First-principles data

Crystal & Space group & Case & Functional & Remark & Result & expt. \\
\hline
In4AlSb5 & I-4m2 & - & PET-OMAD-S (machine-learned potential) & without LO-TO splitting & highest phonon wavenumber at q = 0 (without LO–TO splitting) 303 cm⁻¹ & - \\
Br4 Cs2 In1 Na1 & P2/m, #10 & - & SevenNet-l3i5 (machine-learned potential) & - & lowest ω_opt(Γ) (< 0 if imaginary) 19.66 cm⁻¹ & - \\
2H-CuAlO2 & P63/mmc & -0.8% biaxial strain in the (10-10) plane & GGA-PBEsol & - & strain energy 2.336 meV per atom; mean in-plane stress (negative in compression) -4.070 GPa & - \\
barium zinc oxide & Cmcm, #63 & - & r²SCAN & - & cell parameter a 3.479 angstrom; b 11.99 angstrom; lattice constant c 5.953 angstrom; crystallographic density D_x 6.277 g/cm³; average nearest-neighbour interatomic distance 2.175 angstrom; shortest Ba nearest-neighbour distance 2.748 angstrom & - \\
As1 Ga5 N2 P2 & Imm2, #44 & - & HSE & - & calculated lowest direct bandgap 1.334 eV & - \\
Ge1 Ni2 Ru2 Si3 Sr2 & C2, #5 & ε_biax = +1.5% in the (001) plane, all other strains zero & r²SCAN & - & average nearest-neighbour interatomic distance 2.523 angstrom; shortest Ru nearest-neighbour distance 2.333 angstrom; maximum distance from Ru to its first-shell neighbors 2.426 angstrom & - \\
In1 Mg1 Y1 Zn2 & F222, #22 & - & r²SCAN & - & calculated electronic band gap 0.0 eV & - \\
In2 Li1 Ru1 & Fm-3m, #225 & - & WC & - & lowest ω_opt(Γ) (< 0 if imaginary) 145.4 cm⁻¹ & - \\
Cd3 S1 Te3 Zn1 & Pmm2, #25 & under uniaxial strain of +2% in the [001] direction & LDA & doubtful: the gap is so narrow that the bands may be crossed or inverted & calculated lowest direct bandgap 0.122 eV & - \\
C1 Pb2 Si1 Sn4 & I-4, #82 & - & SG4 & - & density of states within about 0.4 eV of the Fermi energy 0.227 states/eV per atom; E_mix (ref. Sn2PbSi and Sn2PbC, both I-42d) 0.296 meV per atom & - \\
Ge1 Ni2 Si1 Zr2 & P4mm, #99 & - & r²SCAN & - & intrinsic resistivity at 300 K 32 μΩ-cm & - \\
C1 Ge1 Ti2 & R-3m, #166 & - & GGA-PBEsol & - & atomic volume 13 Å³/atom & - \\
Ta2 W1 & C2/m, #12 & - & PET-OMat-S (machine-learned potential) & - & atomic volume 17 Å³/atom & - \\
Al2 Ga1 P3 & Imm2, #44 & (001) plane strained biaxially by +3% & r²SCAN & - & atomic volume 21 Å³/atom & - \\
Al1 Cu1 Zr2 & I4/mmm, #139 & - & rev-vdW-DF2 & - & density of states within about 0.2 eV of the Fermi energy 0.705 states/eV per atom; average Fermi velocity 3.525 10⁵ m/s & - \\
gadolinium orthogallate & R3c, #161 & - & AM05+U+SOC & doubtful: it includes the strain energy of another functional's geometry & E_mix (ref. Ga2O3 and Gd2O3, both R-3c) -14.31 meV per atom & - \\
Al1 As1 Ga1 N1 & Pmc21, #26 & - & r²SCAN & - & ω_max(Γ) of the simulation cell 548.4 cm⁻¹ & - \\
Mo3 Nb1 Se8 & P-6m2, #187 & - & rVV10 & - & density of states within about 0.4 eV of the Fermi energy 0.255 states/eV per atom; G_VRH 27.87 GPa; Young's modulus E in the Hill approximation 70.31 GPa; elastic stiffness constant C11 152.1 GPa; elastic stiffness constant C12 43.90 GPa; elastic stiffness constant C13 14.12 GPa & - \\
Nb1 O4 Sr2 & I4/mmm, #139 & - & GGA-PBEsol & - & elastic stiffness constant C33 246.0 GPa; elastic stiffness constant C44 56.03 GPa; ν_H 0.296; polycrystalline longitudinal sound velocity 6.472 km/s; shear sound speed (polycrystalline) 3.485 km/s; Debye characteristic temperature from elastic data 476.9 K & - \\
magnesium monoxide & R3m, #160 & - & r²SCAN & - & calculated electronic band gap 4.3 eV & MgO (rock salt, Fm-3m): band gap = 7.7 eV \\
Pt4Sb & I4/m & - & r²SCAN & - & crystallographic density D_x 18.23 g/cm³; average nearest-neighbour interatomic distance 2.690 angstrom; cell parameter a 6.184 angstrom; lattice constant c 4.299 angstrom; average Sb-site bond length (12 nearest neighbors) 2.864 angstrom & - \\
CuFeSe2 & P-4m2 & on the lattice of MnFeSe2 & rVV10 & - & density of states within about 0.2 eV of the Fermi energy 0.774 states/eV per atom; average Fermi velocity 2.372 10⁵ m/s; electron spin polarization in an energy window around E_F -6.07 %; maximum site-projected spin moment 2.389 μ_B & - \\
In1 Zr3 & P63/mmc, #194 & - & HSE & - & elastic stiffness constant C33 203.8 GPa; elastic stiffness constant C44 49.32 GPa; ν_H 0.291; polycrystalline longitudinal sound velocity 4.831 km/s; shear sound speed (polycrystalline) 2.621 km/s; Debye characteristic temperature from elastic data 308.8 K & - \\
Cu3 Ti1 & Fm-3m, #225 & - & revTPSS & - & atomic volume 12 Å³/atom & - \\
Li2 S3 Si1 & Cmc21, #36 & under an applied pressure of 4 GPa & PET-OMAD-S+D3(BJ) (machine-learned potential) & - & atomic volume 17 Å³/atom & - \\
TaNbMn & Imma & - & HISS & doubtful: the cell isn't fully relaxed & calculated electronic band gap 0.0 eV & - \\
InGaB2N4 & Amm2 & +1.2% uniaxial strain along [010] & HSE & - & calculated electronic band gap 3.2 eV & - \\
Ca2ZnO3 & Immm & on the lattice of Sr2ZnO3 & SevenNet-l3i5 (machine-learned potential) & - & lowest ω_opt(Γ) (< 0 if imaginary) -148.1 cm⁻¹ & - \\
Hg3 Mg1 S2 Te2 & R3m, #160 & (0001) plane strained biaxially by -2% & HSE & - & strain energy 6.378 meV per atom; mean in-plane stress (negative in compression) -1.725 GPa & - \\
α-Bi2SeO5 & - & (001) plane strained biaxially by +1.5% & r²SCAN+D3(BJ) & - & atomic volume 16 Å³/atom & unstrained Bi2SeO5 (Aem2): volume = 15.91 Å³/atom (293 K, diffraction) \\
Bi1 Cu1 Sn1 & P63mc, #186 & - & HSE & doubtful: the cell's symmetry or starting geometry may have kept it from a lower structure & lowest ω_opt(Γ) (< 0 if imaginary) 30.92 cm⁻¹ & - \\
Cd2 O4 Ti1 & C2/m, #12 & - & GGA-PBEsol & - & electron band mass 0.32 m_e & - \\